Calculated properties

RbY2AsTe2 (P-3m1, #164) was studied in r2SCAN+rVV10, where its volume equals 32.0 Å³ per atom.
Within r²SCAN, Cu3PS4 (I-42m, #121) is found to have a volume of 17.2 Å³ per atom. Experimentally, Cu3PS4 (Pmn21) has a volume of 17.52 Å³/atom (diffraction).
Cs2NaSbBr6 (Fm-3m, #225) was studied in r2SCAN+rVV10, where its volume equals 35.5 Å³ per atom.
Within r²SCAN, Mn7Al6B28 (P6/m, #175) is found to have a volume of 8.5 Å³ per atom.
rock-salt BaO (Fm-3m) was studied in HSE06, where its volume equals 21.1 Å³ per atom.
Na2SbAsO6 (R3, #146) was studied in r2SCAN+rVV10, where its volume equals 11.8 Å³ per atom.
Within r²SCAN, BaNi5Ga3 (P4/mmm, #123) is found to have a volume of 15.8 Å³ per atom.
Within r²SCAN, SrBeF4 (P2_1/c, #14) is found to have a volume of 12.7 Å³ per atom.
TiZnAl5As7 (P1, #1) was studied in r2SCAN+rVV10, where its volume equals 22.9 Å³ per atom.
CaSO4 (I4_1/a, #88) was studied in r²SCAN, where its volume equals 11.4 Å³ per atom. Experimentally, CaSO4 (Cmcm) has a volume of 12.72 Å³/atom (diffraction).
Within r2SCAN+rVV10, Cs2TeSe4 (C2, #5) is found to have a volume of 39.4 Å³ per atom.
Within r²SCAN, Pm29CdN29S (C2/m, #12) is found to have a volume of 16.7 Å³ per atom.
Within r2SCAN+rVV10, K3TlTaO3F3 (I4mm, #107) is found to have a volume of 17.2 Å³ per atom.
Sr3PbS4 (R-3m, #166) was studied in r²SCAN, where its volume equals 27.4 Å³ per atom.
BaSr2CuSbTe2 (P6_3/mmc, #194) was studied in r2SCAN+rVV10, where its volume equals 33.4 Å³ per atom.
Ta6AuC4Sb (Pmmn) was studied in r²SCAN, where its volume equals 13.7 Å³ per atom.
Within r²SCAN, Ba2ZnO3 (C2/c, #15) is found to have a volume of 17.4 Å³ per atom. In the lab, it shows a volume of 17.36 Å³/atom (diffraction).
Sc3B2CHF (P3m1, #156) was studied in r²SCAN, where its volume equals 11.0 Å³ per atom.
MnTiO4 (Cmmm, #65) was studied in r2SCANh, where its volume equals 9.7 Å³ per atom.
Na2Sr3LaCuZn4Si5 (R3m) was studied in r2SCAN+rVV10, where its volume equals 22.4 Å³ per atom.
Y4NiV3O16 (C222) was studied in r2SCAN+U, where its volume equals 13.3 Å³ per atom.
Within r²SCAN, Mn2RuAg (I4/mmm) is found to have a volume of 14.7 Å³ per atom.
Within r2SCAN+rVV10, chalcopyrite CuInTe2 is found to have a volume of 29.8 Å³ per atom. In experiments on it, the volume is 29.33 Å³/atom (diffraction).
Nb3Ag (C2/m, #12) was studied in r²SCAN, where its volume equals 17.9 Å³ per atom.
Within r²SCAN, YPd3Ag2Hg (Cmmm) is found to have a volume of 17.7 Å³ per atom.
Within r2SCAN+rVV10, RaAg2SiSe4 (I222, #23) is found to have a volume of 26.7 Å³ per atom.
Within r²SCAN, AgAlF6 (R-3) is found to have a volume of 11.7 Å³ per atom.
Within r2SCAN+D4, AgC4N3 (Ima2, #46) is found to have a volume of 15.1 Å³ per atom.
NaIr2B2 (I4/mmm) was studied in r²SCAN, where its volume equals 15.6 Å³ per atom.
Within r²SCAN, NaLiF2 (Pnma) is found to have a volume of 10.3 Å³ per atom.
ilmenite-type ZnGeO3 (R-3) was studied in r2SCAN+rVV10, where its volume equals 9.8 Å³ per atom.
Within r2SCAN+U, K2Ba(VO)2(P2O7)2 (Cm, #8) is found to have a volume of 15.1 Å³ per atom.